ordered PbHf0.5Ti0.5O3 [I4mm], at 5 GPa by SCAN → calculated band gap 2.71 eV
Ir2GaSb [P-6m2], +3% shear strain between [11-20] and [1-100] by DFT-PBE → calculated band gap 0.00 eV
MgSiO3 [C2/m], under biaxial strain of +1.5% in the (100) plane by PBE0@PBE → calculated band gap 7.22 eV [measured: unstrained MgSiO3 (enstatite, Pbca): band gap 8.8 eV (300 K, normal-incidence specular reflectance)]
Ba2ScTaO6 [P4/mmm], +1.5% biaxial strain in the (110) plane by r²SCAN0 → calculated band gap 3.28 eV [measured: unstrained Ba2ScTaO6 (Fm-3m): band gap 4.66 eV (powder, diffuse reflectance)]
Pb3Ti2SnO9 [P4mm] by DFT-r2SCAN → calculated band gap 2.00 eV
Ge2Bi2Te5 [Cm], under biaxial strain of +2% in the (100) plane by PBE0@PBE (remark: doubtful: the step to a band edge, which was taken from another method's bands, may not hold here) → calculated band gap 1.25 eV
Ga3AlN4 [Pm], at 20 GPa by GW (G0W0@PBEsol) → calculated band gap 4.49 eV [measured: Al0.25Ga0.75N (alloy): optical gap 4.2 eV (film, nanostructure, 10 K, approximate absorption edge, waveguide layer in GaN quantum dot heterostructure, photoluminescence excitation)]
cadmoselite (CdSe) by LAK → calculated band gap 1.26 eV [measured: band gap 1.7 eV (bulk)]
ordered Sn0.5Ge0.5O, atomically thin sheet by GLLB-SC → calculated band gap 3.14 eV
BaAg2Se2 [I4/mmm], biaxially strained by +2% in the (001) plane, cell otherwise fixed by HSE06@PBE → calculated band gap 1.17 eV
GaAlO3 [R-3] by DFT-PBEsol → calculated band gap 3.56 eV [measured: GaAlO3 (alloy, R-3c): band gap 6.45 eV (film, XPS energy-loss onset)]
Hf4Se5Te3 [Cm], Cm order with 33% unlike pairs by RPBE → calculated band gap 0.00 eV
RuCoPdNi [Pmmm], under biaxial strain of -1.5% in the (001) plane by DFT-PBEsol → calculated band gap 0.00 eV
InGaZnO4 [R3m], under biaxial strain of -2% in the (0001) plane by DFT-PBE → calculated band gap 1.09 eV [measured: unstrained InGaZnO4 (phase not stated): band gap 3.4 eV]
MgO [F-43m], fixed ZnO cell by DFT-HSE06 → calculated band gap 5.29 eV [measured: unstrained MgO (Fm-3m): band gap 7.8 eV]
LiAuO [Cmme] by DFT-PBEsol → calculated band gap 1.14 eV
chalcopyrite MgSiP2 [I-42d] by GW (G0W0@PBE) → calculated band gap 1.94 eV [measured: band gap 2.03 eV (chalcopyrite)]
LuNi4Sn [F-43m], under biaxial strain of +1.5% in the (001) plane by AM05 → calculated band gap 0.00 eV
PtMoSe4 [P3m1] by MS2 → calculated band gap 0.00 eV
LiCuFBr [R3m] by PBE0 → calculated band gap 3.07 eV
Cs2PtI6 [Fm-3m] by PBE+SOC → calculated band gap 0.30 eV [measured: optical gap 1.3 eV (powder, UV-vis-NIR with integrating sphere)]
SnPS3, atomically thin sheet by HSE06@PBE → calculated band gap 2.27 eV
MgTaNbO6 [P-421m], -1.2% biaxial strain in the (001) plane by PBE0@PBE → calculated band gap 5.13 eV
Pb2ZrTiO6 [Pmm2], -2.25% biaxial strain in the (100) plane by DFT-PBEsol → calculated band gap 2.37 eV